compound & symmetry & system & method & remark & result & observed \\
\hline
Sr2FeInO5 & Ima2 & - & r2SCAN+U & - & density 5.53 g/cm³; energy above competing phases 53 meV/atom & - \\
La₂Pt₂Sn & No. 127 & - & r2SCAN & - & energy of formation -1.2 eV/atom & - \\
Li2CuCo2O6 & C2/m & - & a Pourbaix diagram (r2SCAN+U, with tabulated energies of ions and oxides) & - & largest share of its atoms other than O and H that dissolve or leave as gas at pH 0 from 1.23 to 1.8 V 100 %; volume of the solids with oxygen that it turns into where it is least stable at pH 0 from 1.23 to 1.8 V, over its own 0.0; largest driving force to decompose in water at pH 0 from 1.23 to 1.8 V 0.45 eV per atom & - \\
alpha-silver vanadium trioxide & - & - & r2SCAN & - & net moment 0.0 μB/atom & - \\
FeCrO3 & R-3 & pair: Cr Fe & PET-OMATPES, in a cluster expansion on structures that the potential relaxed and DFT didn't & - & disordering temperature by a learned potential's cluster expansion 438 K; temperature of full disorder by a learned potential's cluster expansion 456 K; share of antisites at 1000 K by a learned potential's cluster expansion 50 %; ordering energy by a learned potential's cluster expansion 10 meV per atom & - \\
Cd₃GaSb₃ & No. 9 & - & r2SCAN+rVV10 & - & net moment 0.0 μB/atom & - \\
YCd₂ & No. 123 & - & r2SCAN & - & density 7.12 g/cm³; cohesive energy 2.37 eV/atom; states at Fermi level 0.634 per eV per atom & - \\
GaP₂H₃ & No. 9 & - & HSE06 & - & computed least direct gap 3.53 eV & - \\
Tl₅Nb₂S₄Cl₉ & No. 71 & - & r2SCAN+rVV10 & - & computed least direct gap 1.66 eV & - \\
RhTeI & No. 11 & - & HSE06 & - & computed band gap 1.2 eV & - \\
Ca₂Au₂In & No. 15 & - & r2SCAN & - & volume 24 Å³/atom & - \\
K₃MnThCl₉ & No. 148 & - & r2SCAN+U+rVV10 & the magnetic order is undecided & largest atomic moment 4.55 μB; magnetisation 0.00 T; lead of parallel spins over the best other order 0.0 meV per magnetic atom & - \\
Li₃TiV₃O₈ & No. 166 & - & r2SCAN+U & - & computed least direct gap 1.34 eV & - \\
Th₂GeTe₂ & No. 166 & - & r2SCAN+rVV10 & - & density 7.59 g/cm³; cohesive energy 5.49 eV/atom & - \\
NbNiAl & Cmcm & - & r2SCAN & - & density 7.04 g/cm³; energy above competing phases -26 meV/atom; cohesive energy 5.39 eV/atom; states at Fermi level 0.66 per eV per atom & - \\
FeAu(CN)₃ & No. 11 & double counting: following, kelvin: 600 & PBEsol+DMFT at 600 K, paramagnetic & - & paramagnet's gap by DMFT 0.8 eV; paramagnet's largest lasting local moment along one axis by DMFT 3.7 μB; largest instantaneous local moment along one axis by DMFT 3.74 μB & - \\
Tl2CoI4 & P21 & - & r2SCAN+U+rVV10 & - & computed least direct gap 2.26 eV & - \\
YPtSi₃ & No. 65 & - & r2SCAN & - & density 6.80 g/cm³; energy above competing phases 39 meV/atom; cohesive energy 5.56 eV/atom; states at Fermi level 0.24 per eV per atom & - \\
Hg₃C₂H₂ & No. 199 & - & HSE06+D3 & - & volume 44 Å³/atom & - \\
Pd₃AgCd₄ & No. 123 & non-spin-polarized & r2SCAN & - & bulk modulus 113 GPa & - \\
CaC3 & Immm & - & r2SCAN & - & volume 12 Å³/atom & - \\
Ca2V3O8 & C2/m & - & r2SCAN+U & - & computed least direct gap 1.19 eV & - \\
CaOsRh2B2 & Cmmm & - & r2SCAN & the magnetic order is undecided & net moment 0.0 μB/atom & - \\
BiC₆F₃ & No. 156 & - & r2SCAN+rVV10 & - & density 4.60 g/cm³; energy above competing phases 84 meV/atom; cohesive energy 6.13 eV/atom & - \\
KY₂CuS₄ & No. 63 & - & r2SCAN+rVV10 & - & bulk modulus 61 GPa & - \\
Mg2PtAu3 & P4/mmm & - & r2SCAN & - & volume 17 Å³/atom & - \\
VFe2Ni & F-43m & - & r2SCAN & - & largest atomic moment 2.93 μB; magnetisation 0.80 T; size of the spin polarisation at Fermi level 31 % & - \\
PbCuF₈ & No. 2 & - & PBE & - & largest atomic moment 0.50 μB; magnetisation 0.00 T; lead of parallel spins over the best other order -4 meV per magnetic atom & - \\
Ca₂Al₂Se₅ & No. 4 & - & r2SCAN+rVV10 & - & energy of formation -1.5 eV/atom & - \\
dipotassium hexachloropalladate & No. 225 & - & PBE & - & volume 28 Å³/atom & volume = 24.86 Å³/atom (diffraction) \\
CsVN₂ & No. 227 & - & r2SCAN+rVV10 & - & volume 18 Å³/atom & - \\
Ti2Fe3Al2 & P6/mmm & - & PBE & - & net moment 0.3 μB/atom & - \\